First-principles data

Q: What does HSE12 give for a neutral vacancy on the Rh sublattice (next to 12 Rh) in MoRh₇ (Fm3̄m, no. 225) (supercell size: 32 atoms)?
A: The DOS within ~0.4 eV of EF is 0.636 states/eV per atom.

Q: What does SCAN give for a neutral Sr vacancy in a sheet of SrO4Cl2 (28-atom cell)?
A: The total spin moment per cell is 2 μB and the maximum atom-resolved spin moment is 0.085 μB.

Task: estimate the r2SCAN+D3(BJ)-ATM result for the (10-10) surface of SrPdIn (P-62m) (19.6 Å film) (remark: doubtful).
Answer: DOS within ~0.2 eV of EF 0.527 states/eV per atom

Task: estimate the HSE06 result for Na₄MgZnCl₄Br₄ (Immm, no. 71).
Answer: energy of mixing ΔE_mix (reference states: Na₂MgCl₂Br₂ and Na₂ZnCl₂Br₂, both in space group Cmmm) 0.378 meV per atom

Q: What does PBEsol give for the (11-20) surface of CaMgAu2 (R-3m) (11.6 Å film)?
A: The surface formation energy is 0.90 J/m².

Q: What does PET-OMat-S (machine-learned potential) give for Ta₅W₄Al (P4/mmm, no. 123)?
A: The B0 is 217 GPa.

Q: What does r2SCAN+SOC give for the (110) MoRhPt surface (I4mm, no. 107) (film thickness 9.7 Å)?
A: The DOS within ~0.2 eV of EF is 1.012 states/eV per atom.

Q: What does PBEsol give for Hf-site Rh in rock-salt hafnium(III) nitride (sublattice concentration 1/16)?
A: The a-axis length is 4.503 Å, the mean distance between the dopant and its 6 nearest neighbours is 2.329 Å and the relative change in mean atomic volume is 0.115 %.

Task: estimate the optPBE-vdW result for GeSeTe (P2₁/m, no. 11).
Answer: DOS within ~0.2 eV of EF 0.046 states/eV per atom

Q: What does HSE06 give for Sc₈GaB₁₈ (C2/m, no. 12) (near pair) (remark: doubtful: it includes the strain energy of another functional's geometry)?
A: The E_int of the pair (< 0 for attraction) is 0.060 eV.

Task: estimate the r2SCAN result for Si-site Na in dihafnium silicide (Hf₂Si) (I4/mcm, no. 140) (sublattice concentration 1/8).
Answer: a-axis length 6.577 Å, c lattice constant 5.253 Å, mean distance between the dopant and its 10 nearest neighbours 2.854 Å and relative change in mean atomic volume 2.208 %

Task: estimate the AM05 result for Ba substituting for Sr (15-fold site) in Sr3Cu4Al2 (C2/m) (1 in 9).
Answer: DOS within ~0.4 eV of EF 0.529 states/eV per atom

Task: estimate the DD-RSH-CAM result for the neutral Pb self-interstitial in PbVO₃Cl (Pnma, no. 62) (supercell size: 48 atoms) (remark: doubtful).
Answer: calculated largest energy gap near the Fermi level 3.723 eV
Experimentally, undoped PbVO3Cl (Pnma) has a band gap of 2.25 eV (powder, diffuse reflectance).

Task: estimate the r2SCAN result for the (101̄0) MgZr₆Bi₂ surface (P6̄2m, no. 189) (film thickness 13.5 Å).
Answer: avg. NN distance rNN 2.917 Å, slab thickness between the outermost nuclei 11.51 Å and shortest nearest-neighbor distance 2.745 Å

Task: estimate the r2SCAN result for dicobalt carbide (Co₂C) (Pnnm, no. 58).
Answer: a-axis length 4.320 Å, unit-cell edge length b 4.324 Å, c lattice constant 2.851 Å, density ρ 8.099 g/cm3, avg. NN distance rNN 1.882 Å and C–neighbour distance averaged over the 6 closest atoms 1.883 Å
When Co2C (Pnnm) is measured, a = 4.465 Å (powder, on the paper's own axes) and the density is 7.651 g/cm³ (X-ray).

Task: estimate the r2SCAN result for the neutral Sc self-interstitial in ScIn₂S₄ (Imma, no. 74) (28-atom supercell, referenced to the pure elements).
Answer: E_form -2.51 eV

Task: estimate the r2SCAN+SOC result for the (110) Mg₂AuAg surface (Fm3̄m, no. 225) (film thickness 4.6 Å).
Answer: work function φ 3.82 eV

Q: What does HSE06 give for Sb substituting for Hg in Mg2HgS3 (Fdd2) (1 in 4)?
A: The calculated largest energy gap near the Fermi level is 1.306 eV, the calculated energy of the lowest unoccupied state relative to the highest occupied state is 1.306 eV, the total spin moment per cell is 1 μB and the maximum atom-resolved spin moment is 0.487 μB.

Task: estimate the SevenNet-0 (machine-learned potential) result for LiCu₂Ag₂Zn₄ (Immm, no. 71).
Answer: formation energy per atom -0.09 eV per atom

Task: estimate the r2SCAN result for Ta substituting for Ti in TiNiGe (P4/nmm) (1 in 8).
Answer: DOS within ~0.4 eV of EF 0.547 states/eV per atom

Task: estimate the HSEsol result for NpO2 (Fm-3m).
Answer: maximum atom-resolved spin moment 2.667 μB

Task: estimate the PET-OMAD-S (machine-learned potential) result for neutral N at an interstitial site in iridium (Ir) (C2/m, no. 12) (27-atom supercell, referenced to the pure elements).
Answer: E_form 3.32 eV

Task: estimate the HSE06+D3 result for a 2D form of SnTeS₄ (P2/m, no. 10) (4 ML).
Answer: EA 4.92 eV

Q: What does HSE06 give for a (001) surface slab of cobalt diselenide (CoSe₂) (≈10 Å thick, Se → Te substitution at the outermost Se sites)?
A: The work function φ is 5.40 eV.